When SbS2 [C2/m] is calculated with r2SCAN+rVV10, the bulk modulus B_0 is 32 GPa.
When dehydroxylated pyrophyllite (Al2Si4O11) [P-1, triclinic] is calculated with HSE, the calculated E_g (direct) is 6.13 eV.
When LiGdTe2 [R-3m] is calculated with r²SCAN, the highest Γ-point phonon frequency without LO–TO splitting is 201 cm-1.
When ScTe5 [Cmcm] is calculated with r²SCAN, the formation energy per atom is -0.55 eV/atom.
We ran r²SCAN on ScTaGe [I4/mmm] (remark: the magnetic order is undecided) and found that its net spin moment is 0.00 μB/atom.
In the lab, FeF2 (P42/mnm) shows a volume of 12.16 Å³/atom (diffraction). We ran HSE on rutile-type FeF2 and found that its volume per atom is 12.3 Å3/atom.
We ran r2SCAN+rVV10 on Cs2Cu2TiTe4 [C222, orthorhombic] and found that its volumetric mass density is 5.50 g/cm³, its energy relative to competing phases is -59 meV/atom and its cohesive energy of the solid is 3.62 eV/atom.
When the (3 3 1) surface plane of fluorite-type RaF2 is calculated with r²SCAN, the surface energy σ is 0.41 J m⁻².
When CuPt-ordered Ga0.5Al0.5As is calculated with r²SCAN, the calculated Kane parameter E_p for the transition across the lowest direct bandgap is 12.07 eV.
When CsAgThS3 [Cmcm] is calculated with r2SCAN+rVV10, the lattice contribution to the thermal conductivity at 300 K, maximized over direction (Boltzmann equation, r2SCAN functional) is 3.59 W m-1 K-1.
We ran PBE0 on MgHfO3 [R-3, rhombohedral] and found that its net spin moment is 0.00 μB/atom.
We ran r2SCAN+rVV10 on the (101) surface of KNaSe [Pnma] and found that its surface energy σ is 0.44 J m⁻².